{"formula": "SiTe2", "sg": "I-42d", "case": "+1.6% uniaxial strain along [001]", "xc": "TASK", "theoretical minimum vertical band gap [eV]": 2.372}
{"formula": "Rb₃ClBr₂", "sg": "P3̄m1, No. 164", "xc": "r²SCAN", "V/N [Å³ per atom]": 39.6}
{"formula": "dilithium telluride", "sg": "P4/nmm, No. 129", "observed": "Li2Te (Fm-3m): volume = 22.93 Å³/atom (diffraction)", "xc": "SevenNet-l3i5 (machine-learned potential)", "V/N [Å³ per atom]": 21.6}
{"formula": "Cs₃RbPd₂Te₂Se₂", "sg": "P1, No. 1", "xc": "PBEsol", "remark": "doubtful", "mean clamped-ion dielectric constant": 7.277, "static refractive index n(0) averaged over directions": 2.698}
{"formula": "Sc₃N₂", "sg": "P3̄m1, No. 164", "case": "+1.5% (0001) biaxial strain", "xc": "PBEsol", "remark": "without LO-TO splitting", "highest optical phonon frequency at Γ [cm⁻¹]": 525}
{"formula": "TiTaInC", "sg": "P6̄m2, No. 187", "xc": "HSE06", "V/N [Å³ per atom]": 15.0}
{"formula": "YGe₃", "sg": "Cmcm, No. 63", "case": "[010] axis strained uniaxially by -1%", "xc": "r²SCAN", "remark": "without LO-TO splitting", "highest optical phonon frequency at Γ [cm⁻¹]": 262}
{"formula": "BeAl₂SiP₄", "sg": "I4̄2m, No. 121", "xc": "PET-OMat-S (machine-learned potential)", "polycrystalline shear modulus in the Voigt-Reuss-Hill approximation [GPa]": 56.70, "E_Hill [GPa]": 139.2, "single-crystal elastic constant C11 [GPa]": 136.1, "single-crystal elastic constant C12 [GPa]": 56.00, "single-crystal elastic constant C13 [GPa]": 59.20, "single-crystal elastic constant C33 [GPa]": 145.7}
{"formula": "Sr₄O₃", "sg": "P4̄3m, No. 215", "xc": "MACE-MPA-0+D3(BJ) (machine-learned potential)", "highest zone-center phonon frequency of the computed cell [cm⁻¹]": 330.6}
{"formula": "Zr2AuGa", "sg": "Pmm2", "xc": "HSE12s+SOC", "theoretical energy gap [eV]": 0.00}
{"formula": "Ga₅N₄P", "sg": "Imm2, No. 44", "xc": "evGW0@r2SCAN", "theoretical energy gap [eV]": 1.11}
{"formula": "Nb₃Mo₂Ru", "sg": "P4/mmm, No. 123", "xc": "PBEsol", "average DOS within approximately ±0.4 eV of the Fermi level [states/eV per atom]": 0.642, "highest zone-center phonon frequency of the computed cell [cm⁻¹]": 257.4}
{"formula": "NbZn", "sg": "P4/mmm, No. 123", "xc": "optB88-vdW", "V/N [Å³ per atom]": 16.1}
{"formula": "BaAgZnGa2", "sg": "I-4m2", "xc": "rMS-RPBEl", "formation energy [eV per atom]": -0.33}
{"formula": "Mg₂Cd₃Te₅", "sg": "I4̄m2, No. 119", "case": "+2.4% uniaxial deformation along [100], cell otherwise fixed", "xc": "r²SCAN", "E(ε) − E(0) [meV/atom]": 3.781, "σ (uniaxial, tension positive) [GPa]": 1.429}
{"formula": "chalcopyrite-type CuPN₂", "case": "-2.4% biaxial strain in (110), no Poisson relaxation", "xc": "r²SCAN", "mean distance to the closest neighbouring atom [angstrom]": 1.730, "minimum distance from P to its nearest neighbors [angstrom]": 1.628, "longest P bond length in the first coordination shell [angstrom]": 1.631}
{"formula": "RbHS", "sg": "Cmcm", "case": "-2% biaxial strain in the (001) plane", "xc": "RS-DDH", "theoretical energy gap [eV]": 5.62}
{"formula": "Ag2ZnZrTe4", "sg": "I-4", "xc": "SevenNet-l3i5 (machine-learned potential)", "formation energy [eV per atom]": -0.37}
{"formula": "zirconium disilicide", "sg": "Cmcm, No. 63", "case": "under an applied pressure of 3 GPa", "xc": "PET-OMat-S (machine-learned potential)", "remark": "without LO-TO splitting", "highest optical phonon frequency at Γ [cm⁻¹]": 435}
{"formula": "HfPt2Au", "sg": "P4/mmm", "case": "on the lattice of HfPt2Ni", "xc": "LAK", "average DOS within approximately ±0.2 eV of the Fermi level [states/eV per atom]": 0.861, "mean magnitude of the group velocity on the Fermi surface [10⁵ m/s]": 2.427}
{"formula": "ScHf₃N₄", "sg": "Cmmm, No. 65", "xc": "HSE06", "average DOS within approximately ±0.2 eV of the Fermi level [states/eV per atom]": 0.204}
{"formula": "Na2TlTaSe4", "sg": "I-42m", "xc": "PBEsol", "V/N [Å³ per atom]": 26.6}
{"formula": "Au2AgGa", "sg": "I4/mmm", "case": "on the lattice of Pt2AgGa", "xc": "r²SCAN", "lowest Γ-point phonon frequency excluding acoustic modes (imaginary reported as negative) [cm⁻¹]": 86.21}
{"formula": "In₆AlP₇", "sg": "R3m, No. 160", "xc": "PET-OMat-S (machine-learned potential)", "lowest Γ-point phonon frequency excluding acoustic modes (imaginary reported as negative) [cm⁻¹]": 31.08, "mean phonon thermal conductivity κ_ph at a temperature of 300 K [W/(m K)]": 32.30, "κ_L perpendicular to c at 300 K [W/(m K)]": 35.35, "lattice thermal conductivity κ_L along c at 300 K [W/(m K)]": 26.21, "isotropic average of the lattice thermal conductivity tensor at 300 K in the absence of isotopic disorder [W/(m K)]": 32.45}